L10 iron platinum; AM05; density of electronic states g(E) within roughly 0.2 eV on either side of the Fermi level: 0.651 states/eV per atom; average Fermi velocity: 4.999 10⁵ m/s; spin polarization near the Fermi level: -36.04 %; maximum site-projected spin moment: 2.831 Bohr magnetons; vs observed: ordered moment = 2.8 μB (for Fe, by neutron diffraction, on a bulk sample)
BaGe2Sn3 (P6/mmm); DFT-PBEsol; c33: 91.37 GPa; c44: 7.45 GPa; free-carrier plasma energy averaged over all directions: 5.421 eV; basal-plane Drude plasma energy ħω_p: 4.699 eV; c-axis Drude plasma frequency: 6.634 eV; ρ0λ averaged over transport directions: 14.62 10⁻¹⁶ Ω m²
TaNb₃Se₂ (P4mm), (001) in-plane biaxial strain of +1.5%; r2SCAN+D3(BJ); density of electronic states g(E) within roughly 0.2 eV on either side of the Fermi level: 0.543 states/eV per atom; strain energy: 9.113 meV/atom; half-trace of the in-plane stress tensor (compression negative): 5.145 GPa
SrLaAu2P2 (P-3m1), -2.4% uniaxial strain along [11-20]; DFT-PBEsol; density of electronic states g(E) within roughly 0.2 eV on either side of the Fermi level: 0.368 states/eV per atom; strain energy: 5.719 meV/atom; stress along the uniaxial loading direction (positive for tension): -3.441 GPa
D03 Fe3Ga (Fm-3m); WC; calculated band-gap energy: 0.00 eV
BiSbS₂O₆F₂ (Pm); DFT (r2SCAN); electron effective mass: 0.93 m0
Cd5HgSe6 (P3m1); hybrid DFT (HSE06); calculated smallest valence-to-conduction band gap at the same k-point: 1.052 eV
NbCrN (P4/nmm), +3% shear strain between [100] and [001]; DFT (r2SCAN); nearest-neighbor distance averaged over all atoms: 2.073 Å; minimum first-shell coordination distance d_min of Cr: 2.037 Å; distance from chromium to the furthest atom in its first coordination sphere: 2.037 Å